Calculated properties

BiS2 in P-1 / r2SCAN50 / computed band gap 3.75 eV [experimental value: BiS2 (monoclinic high-pressure phase, C2/m): band gap = 1.1 eV (powder, UV-Vis-NIR spectroscopy)]
SrCuSi in P63/mmc / MN12-L / computed band gap 0.00 eV